Simulation summary

HSE06 predicts that MnPO4 [C2/c] has a max. abs. magnetic moment per Mn atom (within atomic spheres) of 3.31 Bohr magnetons.
HSE06 gives lithiomarsturite (LiCa2Mn2Si5O15H) a max. abs. magnetic moment per Mn atom (within atomic spheres) of 4.25 Bohr magnetons.
HSE06 predicts that monoclinic potassium cobalt manganese chloride KCoMnCl5 [#15] has a max. abs. magnetic moment per Mn atom (within atomic spheres) of 4.43 Bohr magnetons and a max. abs. magnetic moment per Co atom (within atomic spheres) of 2.60 Bohr magnetons.
HSE06 predicts that monoclinic IrAg3Br2Cl6 [#12] has a max. abs. magnetic moment per Ir atom (within atomic spheres) of 0.27 Bohr magnetons, a max. abs. magnetic moment per Ag atom (within atomic spheres) of 0.24 Bohr magnetons and a max. abs. magnetic moment per Br atom (within atomic spheres) of 0.23 Bohr magnetons.
HSE06 gives trigonal sodium mercury chromium chloride NaHgCrCl6 [#163] a max. abs. magnetic moment per Cr atom (within atomic spheres) of 2.77 Bohr magnetons.
HSE06 gives trigonal calcium protactinium tungsten oxide CaPaWO6 [#163] a max. abs. magnetic moment per W atom (within atomic spheres) of 0.40 Bohr magnetons.
Experimentally, NiMoO4 (C2/m) has an ordered moment of 1.45 μB (for Ni, 1.5 K, neutron powder diffraction). HSE06 gives wolframite-type nickel molybdate a max. abs. magnetic moment per Ni atom (within atomic spheres) of 1.70 Bohr magnetons.
HSE06 predicts that monoclinic zinc nickel manganese oxide Zn2NiMn3O8 [#12] has a max. abs. magnetic moment per Mn atom (within atomic spheres) of 3.34 Bohr magnetons, a max. abs. magnetic moment per Ni atom (within atomic spheres) of 1.68 Bohr magnetons and a max. abs. magnetic moment per O atom (within atomic spheres) of 0.12 Bohr magnetons.